First-principles data

InGaAs2 (P3m1, no. 156), same cell size and shape as InGaSb2; PBE+D4 (remark: doubtful); elastic stiffness coefficient c44 20.92 GPa; Hill-averaged Poisson ratio 0.045; polycrystalline P-wave velocity 3.318 km/s; vt (polycrystal) 2.290 km/s; Debye temperature (elastic) 233.6 K
HgZnI4, sheet; DFT (LDA); electron affinity 4.61 eV
Sn2SiGeO8 (Pmmm), -0.5% biaxial strain in the (001) plane; r2SCAN+rVV10; calculated E_gap 1.82 eV
α-molybdenum disilicide (I4/mmm, no. 139); DFT (PBEsol); theoretical density 6.338 g/cc; average nearest-neighbor distance 2.588 Å; cell length a 3.192 Å; cell length c 7.825 Å; minimum Mo–neighbor distance d_min 2.600 Å; vs measured: density = 6310 kg/m³ (294 K), a = 3.203, c = 7.89 Å (CaC2 type)
Pt2Ni3Ge2Si3 (P3m1, no. 156), under an applied pressure of 12 GPa; DFT (r2SCAN); average DOS within approximately ±0.2 eV of the Fermi level 0.392 states/eV per atom
B1 lithium chloride, uniaxial strain ε = +1% along [111]; hybrid DFT (HSE06); calculated E_gap 7.57 eV; vs measured: unstrained LiCl (rock salt, Fm-3m): band gap = 9.4 eV (mostly low-temperature values)
NiVS4 (P-6m2, no. 187); DFT (PBEsol); net spin moment 0.05 μB/atom
Ta4VC5 (R-3m, no. 166), biaxial ε∥ = +2%, (0001) plane; PET-OMat-S (machine-learned potential); volume 11.1 Å³/atom
Ta2O5 (Cmmm); DFT (PBEsol) (remark: doubtful: it includes the strain energy of another functional's geometry); formation energy per atom -2.89 eV/atom; vs measured: Ta2O5 (phase not stated): formation enthalpy = -488.8 kcal/mol (298 K, combustion calorimetry)
CoCu2Sn (P4/mmm); DFT (LDA) (remark: doubtful: it includes the strain energy of another functional's geometry); formation energy per atom 0.08 eV/atom
titanium dioxide(B), uniaxial strain ε = +0.75% along [010]; DFT (PBEsol); maximum first-shell bond length around titanium 2.116 Å; mean ε_trans -0.228 %
Pb2SSe (R-3m); optB88-vdW; calculated lowest direct band-gap energy E_dir 0.449 eV; vs measured: PbS0.5Se0.5 (alloy, Fm-3m): band gap = 0.33 eV (300 K)
Zn5SeTe4 (R3m, no. 160); MACE-MPA-0 (machine-learned potential); elastic stiffness coefficient c44 18.23 GPa
SiC3 (P-4m2), +3% biaxial strain in the (001) plane; DFT (PBEsol); calculated E_gap 1.47 eV
YScGaN3 (P3m1, no. 156); hybrid DFT (HSE06); calculated E_gap 1.82 eV
NbPtS4 (P2/m), at 6 GPa; DFT (PBEsol); average DOS within approximately ±0.2 eV of the Fermi level 0.632 states/eV per atom
Pb2TiSnO6 (Fm-3m); DFT (PBE); calculated E_gap 2.63 eV
HfPd2 (I4/mmm, no. 139); DFT (PBE); average DOS within approximately ±0.2 eV of the Fermi level 0.609 states/eV per atom; Fermi velocity averaged over the Fermi surface 4.173 10⁵ m/s
Heusler TaCo2Sn; DFT (LDA) (remark: doubtful: the smearing may have much effect on the result); net spin moment 0.26 μB/atom
CrTe (chromium monotelluride) (Fm-3m, no. 225); DFT (r2SCAN); bulk modulus B0 65 GPa; vs measured: CrTe (P63/mmc): bulk modulus = 45.2 GPa
In3PAs2 (Pmm2, no. 25), biaxial ε∥ = +1%, (001) plane; MACE-MPA-0 (machine-learned potential); lowest optical phonon frequency at Γ (imaginary shown as negative) 39.86 cm-1
In4Se3S (P3m1, no. 156); PBEsol+D3; electron effective mass 0.08 m_0
KYGa2Sb2 (Pmm2, no. 25); DFT (LDA); average DOS within approximately ±0.2 eV of the Fermi level 0.366 states/eV per atom
MgNb3 (Pm-3n, no. 223), biaxial ε∥ = +1%, (001) plane; DFT (PBEsol); theoretical density 7.036 g/cc; average nearest-neighbor distance 2.638 Å; shortest Nb nearest-neighbour distance 2.537 Å; maximum first-shell bond length around niobium 3.239 Å; out-of-plane strain ε⊥ for the (001) orientation -1.760 %